First-principles data

## Ag2 Sc2 Se5 Sr2 Te1 [Cm]
HSE06 results
theoretical band gap: 1.83 eV

## Cr7 V1 [I4/mmm]
vdW-DF2 results
theoretical band gap: 0.00 eV

## Ag2 Br1 Cl3 [Pm], two-dimensional crystal, 2-layer
v2-sregTM results
theoretical band gap: 0.00 eV

## Ag2 Bi1 Sb1 Se4(110) surface [Imma], 11.4-Å-thick slab
HSE06 results
theoretical band gap: 1.29 eV

## O6 Sr3 Ti2 [I4/mmm]
HISS results
theoretical band gap: 0.00 eV

## Co3 Ni2 O8(100) surface [C2/m], 4.4-Å-thick slab
r2SCAN results
theoretical band gap: 0.00 eV

## Zr4AlC2Sb [P-6m2], (11-20) surface, 6.7 Å film
PBEsol results
theoretical band gap: 0.00 eV

## RbHS [P21/m], (010) surface, 20.2 Å film
HSE12s results
theoretical band gap: 3.96 eV

## Ag2 Ba1 Se2 Si1 Te2(110) surface [Fmm2], 14.5-Å-thick slab
HISS results
theoretical band gap: 2.18 eV

## Cu3 Ru1 Y4(110) surface [P4/mmm], 4.8-Å-thick slab
r2SCAN+SOC results
theoretical band gap: 0.00 eV

## Br4 Cl2 Te1 Tl2(110) surface [C2/m], 11.9-Å-thick slab
mTASK results
theoretical band gap: 3.31 eV

## BaAuO2 [P63/mmc], (11-20) surface, 8.4 Å film
WC results
remark: doubtful: a missing or small moment may come from starting with too little spin, or none
theoretical band gap: 0.00 eV

## GaAl4P2As3 [I-4m2], (100) surface, 4.0 Å film
HISS results
theoretical band gap: 3.04 eV

## Cu4 Mo1 Pt5(110) surface [P4/mmm], 7.8-Å-thick slab
vdW-DF2 results
theoretical band gap: 0.00 eV

## Ir1 Ni2 [I4/mmm]
OFR2 results
theoretical band gap: 0.00 eV

## Ge1 Sn1(001) surface [Pmma], slab thickness 6.2 Å, H-passivated
PBEsol results
theoretical band gap: 0.63 eV

## ScNiC2 [P4/nmm]
r2SCAN+rVV10 results
theoretical band gap: 0.00 eV

## Ag3 Ca1 In1(100) surface [I4mm], 10.3-Å-thick slab
HSE06 results
theoretical band gap: 0.00 eV

## As1 Sc3 Te1(010) surface [P2$_1$/m], 7.9-Å-thick slab
HSE06 results
theoretical band gap: 0.00 eV

## Mn(0001) surface [P6$_3$/mmc], 5.9-Å-thick slab
WC results
theoretical band gap: 0.00 eV
experiment: bulk Mn (P4132): band gap 0 eV (a metal, no gap)

## rock-salt NpTe
r2SCAN+SOC results
theoretical band gap: 0.00 eV

## Bi1 Cu1 O3(100) surface [Pnma], 9.9-Å-thick slab
r2SCAN results
theoretical band gap: 0.00 eV

## Cd1 In1 Li1 Se3 [Cm]
r2SCAN+SOC results
theoretical band gap: 1.47 eV

## Mg4HgSeTe4 [Imm2]
MS1 results
theoretical band gap: 1.75 eV